First-principles data

thorium titanate (space group C2/m, #12) / HSE06 / computed electronic band gap: 4.72 eV
InGa3Sb3As (space group P63mc) / HSE06 / magnetic moment per atom: 0.00 μ_B/atom
La2NSe (space group P4/nmm, #129), (001) surface plane / r2SCAN / surface formation energy: 0.43 J m-2
BiAlTe2 (space group P-3m1), (10-14) surface / r2SCAN+rVV10 (remark: perhaps lowered by a distortion) / surface formation energy: 0.23 J m-2
aluminum orthoborate (space group C2/c, #15) / r2SCAN+rVV10 / formation enthalpy: -2.97 eV per atom
Zn38PdO40 (space group P3m1, #156) / HSE06 / V/N: 11.9 Å3/atom
MoSeS (space group P-3m1) / r2SCAN / electronic part of the relative permittivity at the r²SCAN level: 12.34
Hf2TaAlC2 (space group P6_3/mmc, #194), (10-11) surface plane / r2SCAN / surface formation energy: 2.24 J m-2
BeCdGe2As4 (space group Pc, #7), (010) surface plane / r2SCAN / surface formation energy: 0.63 J m-2
Y3BiN2 (space group I4/mmm, #139) / r2SCAN / formation enthalpy: -1.57 eV per atom
sodium bismuth sulfide (space group C2/c, #15) / r2SCAN+rVV10 / formation enthalpy: -0.89 eV per atom
Zr4C3Te2 (space group P-3m1, #164) / r2SCAN / mass per unit volume: 6.61 g cm⁻³ / atomization energy per atom: 6.52 eV per atom / density of states at the Fermi level: 0.362 per eV per atom
La2Pt5Bi3 (space group Ibam, #72) / r2SCAN / magnetic moment per atom: 0.00 μ_B/atom
NiAl2GeO6 (space group P-3m1), (11-20) surface / r2SCAN+U / surface formation energy: 1.52 J m-2
Li8Th3ZrTe12 (space group C2, #5), (22-1) surface plane / r2SCAN / surface formation energy: 0.35 J m-2
LiBe2InTe4 (space group I-42m, #121) / r2SCAN+rVV10 / formation enthalpy: -0.56 eV per atom
K2ZnSe2 (space group Ibam, #72) / HSE06 / computed electronic band gap: 3.30 eV; vs lab value: band gap = 3.4 eV (powder, diffuse reflectance)
CuBe4AlO6 (space group P6_3/mmc, #194), (11-21) surface plane / PBEsol (remark: may be polar) / surface formation energy: 1.68 J m-2
PbIn15O24 (space group P1, #1), NM calculation / HSE06 / V/N: 13.2 Å3/atom
InNbO3 (space group R3m, #160) / r2SCAN / formation enthalpy: -2.18 eV per atom
CsCa3O (space group P4mm, #99) / r2SCAN / formation enthalpy: -1.19 eV per atom
Mg2Ni12P7 (space group P-6) / r2SCAN / K0: 179 GPa
LaPtHg6 (space group Cmmm, #65), (010) surface plane / r2SCAN / surface formation energy: 0.32 J m-2
ahrensite (ferrous orthosilicate) / r2SCAN+U / mass per unit volume: 4.82 g cm⁻³ / energy above the convex hull of competing phases: 16 meV per atom; vs lab value: density = 4.85 g/cm³ (spinel)
ScIrTe (space group F-43m) / r2SCAN / mass per unit volume: 9.69 g cm⁻³ / energy above the convex hull of competing phases: 73 meV per atom / atomization energy per atom: 5.48 eV per atom
Zr2O3(TeO3) (space group P21) / r2SCAN / electronic part of the relative permittivity at the r²SCAN level: 4.97
Lu6Zr21C26 (space group R-3m) / r2SCAN / formation enthalpy: -0.84 eV per atom
Pd6CuSn2 (space group P4_2/mnm, #136) / r2SCAN / shear modulus: 43 GPa / Young's modulus: 119 GPa
Sc3Mg2Pt3 (space group P63/mcm) / r2SCAN / elongation ratio of the Wulff shape: 1 / degree of flatness of the equilibrium particle shape: 1.17 / percentage of total facet area from the dominant form in the equilibrium morphology: 34 % / average surface energy γ_avg of the Wulff particle: 1.29 J m-2 / energy of formation for a particle 5 nanometres in size: -0.854 eV per atom / Wulff crystal sphericity: 0.96
GdMg11FeSi11O36 (space group Pm) / r2SCAN / V/N: 8.4 Å3/atom
Th3P4-type hafnium(IV) nitride, neutral nitrogen vacancy defect / r2SCAN / total magnetic moment change ΔM upon vacancy formation: 0.00 Bohr magnetons
Be2GeSiAs4 (space group I-4, #82) / evGW0 / computed electronic band gap: 1.61 eV